DFT results

We ran DFT-PBEsol on Rh2CoAl4 (R-3m, No. 166) (remark: without LO-TO splitting) and found that its top optical phonon is 355 cm⁻¹. When PbCd5Te3S3 (P1, No. 1) is calculated with PET-OMAD-S (machine-learned potential), the shear modulus (Hill average) is 11.49 GPa, the Young's modulus (Hill average) is 31.66 GPa, the highest zone-centre vibration of the computed cell is 288.1 cm⁻¹, the energy of mixing from PbCd5S6 and PbCd5Te6 in the R3 structure is -6.711 meV/atom, the Poisson's ratio (Hill average) is 0.377 and the longitudinal speed of sound in a polycrystal is 3.196 km/s. When Pt5Au (P4/mmm, No. 123) (+1.2% biaxial strain in the (001) plane) is calculated with DFT-PBEsol, the lowest optical phonon at the zone centre (negative if imaginary) is 49.81 cm⁻¹. When silver gallium selenide (R-3m, No. 166) is calculated with DFT (LDA) (remark: without LO-TO splitting), the top optical phonon is 196 cm⁻¹. In the lab, AgGaSe2 (I-42d) shows a highest zone-centre phonon of 254.8 cm⁻¹ (Raman scattering). When ordered Hf0.5Zr0.5V5 (C2/m, No. 12) (+0.8% biaxial strain in the (001) plane) is calculated with DFT (r2SCAN), the longest distance from Zr to its first shell of neighbours is 3.121 Å and the strain normal to the (001) plane is -1.073 %. We ran r2SCAN+D3(BJ)-ATM on K2AlGaTe4 (I-42m) and found that its static permittivity is 9. We ran DFT (r2SCAN) on Ti2HgI2Br2 (C2/m) and found that its energy of formation is -1.0 eV per atom. We ran AM05 on hexagonal indium nitride (-2.4% uniaxial strain along [11-20]) (remark: doubtful: the result may have an error that comes from the set-up or the analysis) and found that its lowest optical phonon at the zone centre (negative if imaginary) is 80.80 cm⁻¹. We ran DFT (r2SCAN) on Sc2PC (R-3m, No. 166) and found that its density of states within about 0.2 eV of the Fermi level is 0.286 states/eV per atom, its mean Fermi velocity is 6.613 10⁵ m/s, its Drude plasma energy (mean over directions) is 4.855 eV, its Drude plasma energy (in the basal plane) is 5.826 eV, its resistivity times mean free path, ρλ (mean over directions) is 15.34 10⁻¹⁶ Ω m² and its resistivity times mean free path, ρλ (in the basal plane) is 10.89 10⁻¹⁶ Ω m². When LaNi3Ag2 (Cmmm, No. 65) is calculated with DFT-PBEsol, the density of states within about 0.2 eV of the Fermi level is 0.636 states/eV per atom, the shear modulus (Hill average) is 53.87 GPa, the Young's modulus (Hill average) is 141.1 GPa, the Drude plasma energy (mean over directions) is 3.453 eV, the resistivity times mean free path, ρλ (mean over directions) is 15.12 10⁻¹⁶ Ω m² and the Poisson's ratio (Hill average) is 0.309. We ran hybrid DFT (HSE06) on SrMgAg2Ga2 (P-3m1) and found that its density of states within about 0.2 eV of the Fermi level is 0.351 states/eV per atom. When Fe3Zn (P4/mmm) is calculated with MACE-MPA-0 (machine-learned potential), the volume is 12 Å³ per atom.